Computed values

crystal; symmetry; system; theory; result; lab value
Zr2Hf2S7Se; No. 8; -; AM05; calculated smallest direct gap 0.351 eV; -
Y2ZrO2; I4/mmm; -; LDA; volume 20.4 Å³ per atom; -
Mn3Fe3Co2Ni2; No. 99; -; PBEsol+DMFT; "largest lasting moment of a d shell in the paramagnet 1.704 μB; largest instantaneous moment of a d shell 2.509 μB; mass enhancement of the quasiparticles 2.639"; -
HfSn2; No. 63; -; v2-sregTM; calculated band gap 0.00 eV; -
CaAuIn; No. 62; at 1 GPa; r2SCAN; volume 23.6 Å³ per atom; CaAuIn (Pnma) at ambient pressure: volume 23.72 Å³/atom (diffraction)
KBiSn2O6; No. 146; -; PBEsol+U; calculated band gap 1.76 eV; -
MgPbHg6Se8; Pm; -; PET-OMat-S (machine-learned potential); lowest optical phonon at the zone centre (negative if imaginary) 16.51 cm⁻¹; -
KSrCO3F; No. 187; -3% biaxial strain in the (0001) plane, other dimensions held; HSE06@PBE; calculated band gap 6.14 eV; unstrained KSrCO3F (P-6m2): optical gap 6.36 eV (single crystal, UV transmission cut-off wavelength)
Ti3Cr2C2N3; No. 107; at 4 GPa; PBEsol; "density of states within about 0.2 eV of the Fermi level 0.472 states/eV per atom; largest spin moment on one atom 2.258 μB"; -
Sr2AuIn; No. 38; -; MACE-MPA-0 (machine-learned potential); lowest optical phonon at the zone centre (negative if imaginary) 58.82 cm⁻¹; -
B1 zinc oxide; -; -; LDA; volume 9.3 Å³ per atom; ZnO (P63mc): volume 11.90 Å³/atom (293 K, diffraction)
Mn2RuAuSb2; No. 115; -; PBEsol; volume 19.3 Å³ per atom; -
Sr2Ni4Mg3Zn3; P6/mmm; -; HSE06; calculated band gap 0.00 eV; -
MoPd4Ag; No. 47; +2.4% biaxial strain in the (010) plane, other dimensions held; WC; density of states within about 0.2 eV of the Fermi level 0.617 states/eV per atom; -
Ag2ZnSiSe2Te2; No. 5; +2% uniaxial strain along [100]; r2SCAN; "energy relative to the unstrained cell 1.366 meV/atom; uniaxial stress, positive in tension 0.851 GPa"; -
RbAlSe2O8; No. 164; at 8 GPa; mBJ; mean electron mass 0.61 electron masses; -